Calculated properties

Li₂Ga₂SiS₆ (Cc) | r²SCAN | theoretical band gap: 3.02 eV
Ta5Cr4 (I4/mmm), -3% biaxial strain in the (110) plane | AM05 | theoretical band gap: 0.00 eV
CaZrTeO6 (P312) | DD-r²SCANH | theoretical band gap: 5.75 eV
Bi₂Sb₄SeTe₈ (Cm), (001) in-plane biaxial strain of +3.6%, no out-of-plane cell relaxation | evGW0@r²SCAN | theoretical band gap: 0.49 eV
wurtzite-stannite MgCu₂SiS₄, (001) in-plane biaxial strain of +1%, no out-of-plane cell relaxation | HSE | theoretical band gap: 3.01 eV; vs expt.: unstrained MgCu2SiS4 (Pmn21): optical gap = 3.2 eV (at an unstated temperature, by diffuse reflectance)
MgSe (I-43m) | HSE | theoretical band gap: 3.70 eV; vs expt.: MgSe (zinc blende, F-43m): band gap = 4.05 eV (300 K)
C₂₂H₂₄S₂ (P1̄) | HSEsol | theoretical band gap: 3.51 eV
La₆Bi₃PTe₂ (C2/m) | HSE12 | theoretical band gap: 0.00 eV
ordered GaSe₀.₂₅S₀.₇₅ (C2/m), ordered C2/m structure with 44% unlike-atom pairs | GW (G0W0 from r²SCAN) | theoretical band gap: 2.71 eV
AsCl₅ (C2/m) | rev-vdW-DF2 | theoretical band gap: 0.81 eV
ordered RbKAgAs₀.₅P₀.₅ (P1) | Hartree-Fock | theoretical band gap: 7.03 eV
ZrW2S8 (P-3m1) | HSEsol | theoretical band gap: 1.21 eV
MoRhNi₂ (P4/mmm) | v2-sregTM | theoretical band gap: 0.00 eV
Ca2HfNbSe6 (P4/mmm) | GGA-PBEsol | theoretical band gap: 0.00 eV
ordered Rb₀.₅K₀.₅PbBi (P3m1) | r²SCAN | theoretical band gap: 0.36 eV
Mg₄La₄N₄SO₃ (Cm) | HSE | theoretical band gap: 1.91 eV
Ti₃Mo₄ (I4/mmm), (001) plane strained biaxially by +0.8% | HSE | theoretical band gap: 0.00 eV
C19Cr2Fe3O19Sb2 (P-1), -3% uniaxial strain along [010] | Hartree-Fock | theoretical band gap: 7.76 eV
WTi₂O₆ (P3̄1m) | SCAN | theoretical band gap: 0.00 eV
α-N (Pa3̄), starting from the Pa-3 structure | HSE06+D3 | theoretical band gap: 9.57 eV; vs expt.: N2 (Pa-3): optical gap = 8.5 eV (film, 6 K, VUV absorption)
In₂ZnTe₂ (P2₁/m) | HSE | theoretical band gap: 0.00 eV
BaZrN₂ (I4̄2d) | r²SCANh | theoretical band gap: 3.26 eV; vs expt.: BaZrN2 (P4/nmm): band gap = 1.97 eV (polycrystal, optical absorption edge)
Ge₆Pb₂O (P3̄m1) | r²SCAN | theoretical band gap: 0.00 eV
Hf4Zn2Cd5 (P2/m) | HISS | theoretical band gap: 0.00 eV